monoclinic TiHf<sub>3</sub>O<sub>8</sub> in C2/m, No. 12, (001) in-plane biaxial strain of -2.4%, no out-of-plane cell relaxation | r2SCAN | strain energy: 23.83 meV per atom | average in-plane normal stress (+ tensile, − compressive): -13.53 GPa
tetragonal PbTa<sub>2</sub> in I4/mmm, No. 139 | PBEsol | θ<sub>D</sub>^el: 273.5 K
CuSn4 in Ccce | PBEsol | longest Cu–neighbour distance in the first coordination sphere: 2.769 Å
In2AlGaS4 in Cm, +0.5% biaxial strain in the (010) plane | HSE06 | calculated minimum vertical band gap: 2.107 eV
cubic Al<sub>2</sub>Sc<sub>6</sub>O in Fm-3m, No. 225 | WC | electronic DOS in a window of about ±0.2 eV centered on the Fermi energy: 0.992 states/eV per atom
cubic PbPd<sub>2</sub>Mn in Fm-3m, No. 225 | r2SCAN | electronic DOS in a window of about ±0.2 eV centered on the Fermi energy: 0.436 states/eV per atom | ⟨v<sub>F</sub>⟩: 7.308 10⁵ m/s | spin polarization near the Fermi level: 1.85 % | maximum local spin moment: 4.378 μB
orthorhombic YScN<sub>2</sub> in Cmmm, No. 65 | PET-OMAD-S (machine-learned potential) | average volume per atom: 12.8 Å³/atom
monoclinic CuCdCa<sub>4</sub>O<sub>6</sub> in C2/m, No. 12 | AM05+U | maximum local spin moment: 0.522 μB
ZnSnPAs in I212121 | HISS | m<sub>h</sub>* (harmonic average over directions): 0.174 m₀
tetragonal Zn<sub>2</sub>CdMgO<sub>4</sub> in I-4m2, No. 119 | PBEsol | ΔE<sub>f</sub>: -1.58 eV/atom
trigonal Cu<sub>3</sub>Ti<sub>2</sub>Hf in P-3m1, No. 164 | MS-B86bl | calculated band gap E<sub>g</sub>: 0.00 eV
tetragonal W<sub>2</sub>Ti<sub>2</sub>CN in I-4m2, No. 119 | LDA | electronic DOS in a window of about ±0.2 eV centered on the Fermi energy: 0.736 states/eV per atom
Pt2Pd2Co3Ni in C2/m | PET-OMat-S (machine-learned potential) | average volume per atom: 13.3 Å³/atom
monoclinic Ge<sub>3</sub>Se<sub>2</sub>Te in P2<sub>1</sub>/m, No. 11 | r2SCAN (remark: doubtful) | electron effective mass m*: 0.11 m₀
hexagonal HgSnSe<sub>2</sub> in P6<sub>3</sub>mc, No. 186 | r2SCAN+rVV10 | calculated minimum vertical band gap: 0.823 eV
tetragonal CuNiAgTa in I-4m2, No. 119, constrained to the TaRhNiCu lattice | WC | calculated band gap E<sub>g</sub>: 0.00 eV
orthorhombic AgAu<sub>3</sub> in Pmm2, No. 25, pressurized to 3 GPa | r2SCAN (remark: without LO-TO splitting) | maximum zone-center phonon frequency (no LO-TO splitting): 158 cm-1
monoclinic In<sub>2</sub>C<sub>3</sub>N<sub>6</sub> in C2/m, No. 12, constrained to the Y<sub>2</sub>C<sub>3</sub>N<sub>6</sub> lattice | r2SCAN (remark: doubtful) | orientationally averaged electronic relative permittivity ε<sub>r</sub>,∞: 5.615 | n<sub>avg</sub> (long-wavelength limit, mean over directions): 2.370
Pb2Zn3CdO6 in C2 | r2SCAN | minimum optical phonon frequency ω<sub>min</sub> at the Γ point (imaginary modes negative): -175.2 cm-1
tetragonal CdMgS<sub>2</sub> in I4<sub>1</sub>/amd, No. 141 | DD-r2SCANH | calculated minimum vertical band gap: 2.857 eV
trigonal In<sub>2</sub>Sn<sub>2</sub>STe<sub>4</sub> in P-3m1, No. 164 | HSE06 | electronic DOS in a window of about ±0.2 eV centered on the Fermi energy: 0.030 states/eV per atom
MgCdSi2P4 in I-4 | PBEsol | θ<sub>D</sub>^el: 410.2 K
monoclinic Ir<sub>6</sub>TiHfSc<sub>4</sub> in C2/m, No. 12, +1% (100) biaxial strain | HSE06 | calculated band gap E<sub>g</sub>: 0.00 eV
Li2ZnSnSe2Te2 in C2 | r2SCAN | mass density: 4.591 g/cm³ | mean distance to the closest neighbouring atom: 2.551 Å | length of lattice vector a: 13.83 Å | cell length b: 5.962 Å | cell parameter along the c axis: 5.917 Å | conventional-cell β: 115.0 degrees
monoclinic SrAs<sub>2</sub> in P2<sub>1</sub>/m, No. 11 | AM05 | electronic DOS in a window of about ±0.2 eV centered on the Fermi energy: 0.142 states/eV per atom
Ti4W in I4/m | r2SCAN | average volume per atom: 16.9 Å³/atom
tetragonal Nb<sub>2</sub>BaNaO<sub>6</sub> in P4/mmm, No. 123 | HSE06 | ΔE<sub>f</sub>: -2.75 eV/atom
triclinic RhO<sub>2</sub>F<sub>6</sub> in P-1, No. 2, pressurized to 8 GPa | HSE06+D3(BJ) | average volume per atom: 10.8 Å³/atom; vs expt.: RhO2F6 (P-1) at ambient pressure: volume 12.90 Å³/atom (diffraction)
monoclinic AlCuBeSe<sub>3</sub> in Cm, No. 8 | LDA | calculated minimum vertical band gap: 1.127 eV
monoclinic GaCl<sub>2</sub>I in C2/m, No. 12, pressurized to 3 GPa | HSE06+D3 | calculated minimum vertical band gap: 4.174 eV
orthorhombic Pt<sub>2</sub>Hf in Cmcm, No. 63 | PBEsol | electrical resistivity at 300 K: 42.1 μΩ·cm
Zn2Be3Te5 in I-4m2 | r2SCAN+rVV10 | calculated minimum vertical band gap: 2.236 eV